* trigonal C4HfSiTa2 (No. 156): HSE calculated bandgap energy 0.00 eV
* monoclinic Ca2GeSe8SnSr4 (No. 12): N12-SX calculated bandgap energy 2.35 eV
* tetragonal LaSi2 (No. 141), on the lattice of CmSi2: HSE (remark: doubtful: it relaxed to a cell whose proportions differ from the given one's by over 8%) calculated bandgap energy 0.00 eV; vs experiment: unstrained LaSi2 (tetragonal, I41/amd): band gap = 0 eV (a metal, no gap)
* cubic F6MgRb2Zn (No. 225), on the lattice of Rb2MgCdF6: r²SCAN calculated bandgap energy 6.05 eV
* orthorhombic CrSi2 (No. 70), +1.12% shear strain between [010] and [100]: HSE (remark: doubtful: the k-points may have missed a band edge, or a crossing of bands) calculated bandgap energy 0.85 eV; vs experiment: unstrained CrSi2 (hexagonal): band gap = 0.35 eV (indirect, optical measurements)
* tetragonal LuO4Sb (No. 141), on the lattice of LuVO4: HSE (remark: doubtful: two programs disagree under PBEsol) calculated bandgap energy 4.53 eV
* C15 Ni2Y: LAK calculated bandgap energy 0.00 eV
* trigonal Bi2O6Sr (No. 162), +2% uniaxial strain along [11-20]: DD-r²SCANH calculated bandgap energy 3.35 eV; vs experiment: unstrained Bi2O6Sr (P-31m): optical gap = 2.0 eV (diffuse reflectance)
* monoclinic Bi2F8Fe (No. 12), +1% biaxial strain in the (001) plane: r²SCAN calculated bandgap energy 1.01 eV
* In2BPAs2 (Pm): DFT-LDA calculated bandgap energy 0.00 eV
* tetragonal Cr2HgO4 (No. 141), -3% biaxial strain in the (100) plane: evGW0@r²SCAN calculated bandgap energy 1.78 eV
* alpha-O2Pb (No. 60), -2.4% uniaxial strain along [100]: HSE calculated bandgap energy 0.18 eV; vs experiment: unstrained O2Pb (β, P42/mnm): optical gap = 1.7 eV
* tetragonal GeSe2 (No. 92), +4.5% shear strain between [100] and [001]: r²SCAN calculated bandgap energy 1.34 eV; vs experiment: unstrained GeSe2 (amorphous): optical gap = 2.25 eV
* tetragonal Sb2U (No. 129), +1.5% uniaxial strain along [100]: WC calculated bandgap energy 0.00 eV; vs experiment: unstrained Sb2U (P4/nmm): band gap = 0 eV (a metal, no gap)
* cubic CoNbTaTi (No. 216), on the lattice of TiTaMoCo: HSE calculated bandgap energy 0.00 eV
* cubic AuCu (No. 221), -2.4% biaxial strain in the (001) plane: r²SCAN calculated bandgap energy 0.00 eV
* rhombohedral Hg2MgTe4Zn (No. 160), R3m order with 40% unlike pairs: HSE calculated bandgap energy 0.93 eV
* orthorhombic BFeNi2 (No. 62), +1.5% biaxial strain in the (001) plane: PBEsol+DMFT calculated bandgap energy 0.00 eV
* B5P2AsSb2 (R3m): HSE calculated bandgap energy 0.75 eV
* tetragonal Au5Ir3 (No. 123): r²SCAN-L calculated bandgap energy 0.00 eV
* AgInTe2 (I-42d), at 1 GPa: HSE calculated bandgap energy 1.04 eV; vs experiment: AgInTe2 (I-42d) at ambient pressure: band gap = 1.04 eV
* monoclinic BaIn2O4 (No. 11), +0.8% biaxial strain in the (100) plane: r²SCAN calculated bandgap energy 2.73 eV; vs experiment: unstrained BaIn2O4 (monoclinic, P21/c): band gap = 2.8 eV (powder, diffuse reflectance)
* Pb2HgSnTeSe3 (Pm), at 6 GPa: mBEEF calculated bandgap energy 0.00 eV
* MnPt2Pd8 (C2/m), spins alternating (110) planes: GGA-PBEsol calculated bandgap energy 0.00 eV
* RbAg3I6 (Cmmm), at 6 GPa: HSE calculated bandgap energy 0.00 eV
* rhombohedral Mg4S2Se3Sn (No. 166): GGA-PBEsol calculated bandgap energy 0.87 eV
* cubic Laves phase Au2Pb, -0.5% biaxial strain in the (001) plane: mBJ calculated bandgap energy 0.00 eV; vs experiment: unstrained Au2Pb (Fd-3m): band gap = 0 eV (a metal, no gap)
* triclinic Ga3Hf2 (No. 2): GGA-PBEsol (remark: doubtful: it relaxed to a cell whose proportions differ from the given one's by over 8%) calculated bandgap energy 0.00 eV
* orthorhombic C4H4I2ZnN2 (No. 74), at 3 GPa: HSE06+D3(BJ) calculated bandgap energy 2.17 eV
* CuAgCdGeSe2Te2 (P1): r²SCAN (remark: doubtful: the gap is so narrow that the bands may be crossed or inverted) calculated bandgap energy 0.13 eV
* cubic Au7LaO12 (No. 204): GGA-PBEsol calculated bandgap energy 0.00 eV
* CGaMo2 MAX phase (No. 194): TM calculated bandgap energy 0.00 eV; vs experiment: band gap = 0 eV (MAX phase, a metal, no gap)